Calculated properties

| crystal | space group | system | method | result | experimental value |
|---|---|---|---|---|---|
| NaMnH3 | P4/mmm | - | r2SCANh | maximum atomic magnetic moment μ_max 3.54 μB; net magnetization 0.00 T; E(lowest non-FM order) − E(FM) -64 meV per magnetic atom | - |
| sodium sulphide (Na2S) | P3m1 | - | DFT (r2SCAN) | heat of formation -1.24 eV atom⁻¹ | Na2S (Fm-3m): formation enthalpy -365 kJ/mol, or -1.26 eV/atom (298 K, thermochemical tables) |
| Ba2TaMoO6 | P-3m1 | - | DFT (r2SCAN) | V/N 14.3 A^3/atom | - |
| orthorhombic beta-lithium aluminum oxide | - | - | DFT (r2SCAN) | calculated minimum direct band gap 6.03 eV | - |
| Ti3SbH2 | P4_2/mmc | - | DFT (r2SCAN) | magnetic moment per atom 0.00 μ_B/atom | - |
| V5Ge2Si | I4/mcm | spin polarization neglected | DFT (r2SCAN) | D_calc 6.68 g/cm3; cohesive energy per atom 4.98 eV atom⁻¹; density of states at the Fermi level 0.67 per eV per atom | - |
| Li6BeO4 | P4_2/nmc | - | DFT (r2SCAN) | calculated energy gap 6.22 eV | - |
| ScSCl | Pmmn | - | r2SCAN+rVV10 | calculated minimum direct band gap 2.34 eV | - |
| Sr2TaN3 | C2/c | - | DFT (r2SCAN) | V/N 17.8 A^3/atom | volume 17.68 Å³/atom (diffraction) |
| SbBO3 | R3c | - | r2SCAN+D4 | calculated smallest direct bandgap minus fundamental bandgap of an isolated layer 0.07 eV; depth of the highest occupied state below the vacuum level in an isolated layer 6.89 eV; ΔE_vac across an isolated layer 2.20 eV; calculated band gap increase from bulk to freestanding monolayer 0.70 eV; isolated-layer net areal moment density m/A 0 μB per nm² | - |
| MnCl2 | I-42d | - | r2SCAN+U+rVV10 | heat of formation -1.54 eV atom⁻¹ | MnCl2 (R-3m): formation enthalpy -478 kJ/mol |
| Li2CdSiSe4 | I-4 | - | HSEsol | heat of formation -0.94 eV atom⁻¹ | - |
| YSnSe2Cl | Pnma | no spin | DFT-PBE | D_calc 4.19 g/cm3; cohesive energy per atom 4.22 eV atom⁻¹ | - |
| MnCoGa | P-3m1 | - | DFT (r2SCAN) | D_calc 7.99 g/cm3; cohesive energy per atom 3.83 eV atom⁻¹; density of states at the Fermi level 0.51 per eV per atom | - |
| PdPtZn | Pnma | - | DFT-PBE | bulk modulus K 171 GPa | - |
| MgBe3O4 | Pmn2_1 | - | DFT (r2SCAN) | calculated minimum direct band gap 6.70 eV | - |
| Pb2BrF3 | P31m | - | DFT-PBE | V/N 21.2 A^3/atom | - |
| K2NaNiF6 | I4/mmm | - | r2SCAN+U | V/N 13.6 A^3/atom | - |
| Ca2CrSbO6 | P21/m | - | r2SCAN+U | maximum atomic magnetic moment μ_max 2.42 μB; net magnetization 0.00 T; E(lowest non-FM order) − E(FM) -15 meV per magnetic atom | Ca2CrSbO6 (P21/c): ordered moment 2.6 μB (for Cr, low-temperature neutron powder diffraction), saturation moment per atom 0.236 μB (powder, 5 K, magnetometry) |
| YOsI | P-3m1 | - | r2SCAN+rVV10 | calculated energy gap 0.00 eV | - |
| NaMnAsPO7 | P1 | - | PBE+U | heat of formation -2.08 eV atom⁻¹ | - |
| Pr4Mn3GeO12 | P-1 | - | hybrid DFT (HSE06) | heat of formation -2.71 eV atom⁻¹ | - |
| SrGaSn | P6_3/mmc | - | DFT (r2SCAN) | elastic shear modulus 30 GPa; elastic modulus 73 GPa | - |
| LaLuS3 | Pnma | - | r2SCAN+rVV10 | V/N 22.9 A^3/atom | - |